First-principles data

| formula | symmetry | case | theory | remark | result | observed |
|---|---|---|---|---|---|---|
| ScBN2 | Pna2_1 | at 5 GPa | PBEsol | - | mean atomic volume 8.8 Å³/atom | - |
| strontium manganese oxide (SrMnO3) | Pm-3m | - | PBEsol | not the ground state | unit-cell edge length a 3.790 Å; density ρ 5.814 g/cm3; average nearest-neighbor distance 2.052 Å | a = 3.799 Å (polycrystal, 95.8% dense, 170 K, X-ray diffraction) |
| KNbO3 | Amm2 | started as Pm | GW (G₀W₀@PBE) | - | computed minimum direct band gap 4.378 eV | - |
| erbium cobalt silicide (ErCo9Si2) | I4_1/amd | - | PBE | - | mean atomic volume 12.1 Å³/atom | - |
| scandium tantalum oxide (ScTaO4) | P2_1/c | - | PBEsol | - | computed Eg 2.61 eV | - |
| Cd3SnSe2Te2 | P4mm | +3% biaxial strain in the (001) plane | rev-vdW-DF2 | - | density of states within about 0.2 eV of the Fermi energy 0.235 states/eV per atom; strain energy Es 14.71 meV/atom; avg. in-plane stress (+ = tension) 2.866 GPa | - |
| RuMoSiGe | Pmm2 | - | MS2 | - | density of states within about 0.4 eV of the Fermi energy 0.675 states/eV per atom | - |
| MoRu2Ni intermetallic | P-6m2 | - | PBE | - | mean atomic volume 13.7 Å³/atom | - |
| barium nickel tungsten sulfide (Ba2NiWS6) | Fm-3m | - | r2SCAN | - | density of states within about 0.2 eV of the Fermi energy 0.317 states/eV per atom | - |
| MnFeNi6 intermetallic | Fm-3m | -2.25% biaxial strain in the (001) plane | LDA | - | total magnetic moment per atom 1.16 Bohr magnetons per atom | - |
| fcc Cu | - | - | LDA | - | bulk modulus B 190 GPa | bulk modulus 138 GPa (293 K, 99.9% purity) |
| strontium tin titanium oxide (Sr3SnTi2O9) | P-3m1 | - | rigid-ion Morse (force field) | - | C44 85.92 GPa | - |